Simulation summary

PET-OMAD-S (machine-learned potential) predicts that Ti3V3C4Si2 in P3m1 has a volume of 11.0 Å³ per atom.
r2SCAN+rVV10 gives LaRuCo2 in C2/m a volume of 18.7 Å³ per atom.
MACE-MPA-0+D3(BJ) (machine-learned potential) gives LiAlO2 (lithium metaaluminate) in I-42d a volume of 10.2 Å³ per atom. Experiment gives LiAlO2 (P41212) a volume of 10.43 Å³/atom (345 K, diffraction).
HISS gives BaTiAs2 in P63/mmc (+1.2% biaxial strain parallel to (0001)) a volume of 24.7 Å³ per atom.
BEEF-vdW predicts that Ti4RuPd in P4/mmm has a volume of 15.8 Å³ per atom.
r²SCAN predicts that Ni8Sn in I4/mmm has a volume of 11.4 Å³ per atom.
r2SCAN+D3(BJ) gives ScCuS2 in P-421m a volume of 17.4 Å³ per atom. In experiments on ScCuS2 (P3m1), the volume is 18.40 Å³/atom (diffraction).
PET-MAD-S 1.6 (machine-learned potential) predicts that KGaS2 (potassium thiogallate) in I4/mcm has a volume of 23.2 Å³ per atom.
SevenNet-0 (machine-learned potential) predicts that SrYAgSe3 in Cmcm has a volume of 26.2 Å³ per atom.
WC gives Ti3Co in Immm a volume of 14.5 Å³ per atom.
optB88-vdW gives PdSe2 (palladium diselenide) in P21/c (+2% biaxial strain parallel to (001)) a volume of 22.8 Å³ per atom. Experimentally, unstrained PdSe2 (Pbca) has a volume of 21.20 Å³/atom (diffraction).
r2SCAN-L gives MoAl in Cmcm a volume of 15.1 Å³ per atom.
LDA predicts that Ga2B2AsPSb2 in C2 has a volume of 19.0 Å³ per atom.
vdW-DF-cx predicts that InBi (indium bismuthide) in F-43m has a volume of 38.8 Å³ per atom. Measurements on InBi (P4/nmm) find a volume of 29.88 Å³/atom (diffraction).
Stillinger-Weber (force field) predicts that ordered HgS0.25Se0.75 in Pm has a volume of 27.3 Å³ per atom.
AM05 predicts that Sr2Al3Ge in Pmm2 has a volume of 26.2 Å³ per atom.
PBEsol predicts that ZrTiMo2Si4 in Pm has a volume of 14.9 Å³ per atom.
MACE-MPA-0 (machine-learned potential) predicts that Ta2Nb2Ru in I4/mmm has a volume of 17.3 Å³ per atom.
r2SCAN+rVV10 predicts that YCu2Zn3 in P6/mmm has a volume of 15.4 Å³ per atom.
MACE-MPA-0 (machine-learned potential) gives K3Ta2BiO9 in P-3m1 (+2.25% biaxial strain parallel to (0001)) a volume of 14.3 Å³ per atom.
PBEsol predicts that Cr2Ga in I4/mmm has a volume of 12.1 Å³ per atom.
PET-OMAD-S (machine-learned potential) predicts that Pb4CdSTe4 in R3m has a volume of 30.4 Å³ per atom.
rVV10 predicts that BBr3 in P63/m (at 3 GPa) has a volume of 24.9 Å³ per atom. In experiments on BBr3 (P63/m) at ambient pressure, the volume is 30.65 Å³/atom (diffraction).
PET-OMAD-S+D3(BJ) (machine-learned potential) gives orthorhombic tridymite (SiO2) in C2221 a volume of 14.4 Å³ per atom. Experiment gives it a volume of 15.08 Å³/atom (diffraction).